[GFN1-xTB (tight binding)] GaAl2As3 (space group P3m1, no. 156): V/N = 22.4 A^3/atom
[PBE] Pt (space group Fm-3m, no. 225), -0.8% strain applied along the [110] axis: calculated electronic band gap = 0.00 eV; vs observed: unstrained Pt (Fm-3m): band gap = 0 eV (a metal, no gap)
[PBEsol] VP2 (space group P6/mmm): V/N = 12.6 A^3/atom
[PBEsol] B2 ScCd: D_calc = 6.172 g/cm^3, mean nearest-neighbor separation = 3.018 Å, lattice parameter a = 3.485 Å, average distance from the Cd site to its 8 nearest neighbors = 3.018 Å; vs observed: a = 3.513 Å (CsCl type, 298 K)
[PBEsol] YInN2 (space group P-4m2, no. 115): calculated electronic band gap = 0.53 eV
[LDA] rock-salt TiB (space group Fm-3m, no. 225): N(E) within ~0.2 eV of EF = 0.586 states/eV per atom, mean Fermi speed = 5.826 10⁵ m/s, isotropic shear modulus μ (Hill approximation) = 86.90 GPa, E_Hill = 227.1 GPa, elastic constant C11 = 464.8 GPa, elastic constant C12 = 61.35 GPa; vs observed: TiB (Pnma): Young's modulus = 467 GPa
[mBJ] ordered Ge0.5Si0.5O2 (space group I-4, no. 82): electron effective mass = 0.72 m0
[PET-OMAD-S (machine-learned potential)] zinc-blende ZnS, at 10 GPa: V/N = 17.3 A^3/atom; vs observed: ZnS (F-43m) at ambient pressure: volume = 19.09 Å³/atom (diffraction)
[PBEsol] A15 Zr3Au (space group Pm-3n): ΔEf = -0.39 eV per atom
[SevenNet-0 (machine-learned potential)] NiCuSn2 (space group P-3m1, no. 164): ΔEf = -0.16 eV per atom
[SevenNet-0 (machine-learned potential)] AlB2N2P (space group I-4m2, no. 119) (remark: doubtful: it relaxed to a cell whose proportions differ from the given one's by over 8%): minimum optical phonon frequency ω_min at the Γ point (imaginary modes negative) = 216.2 cm⁻¹
[rev-vdW-DF2] ZrTa2C3 (space group P-3m1, no. 164): N(E) within ~0.2 eV of EF = 0.283 states/eV per atom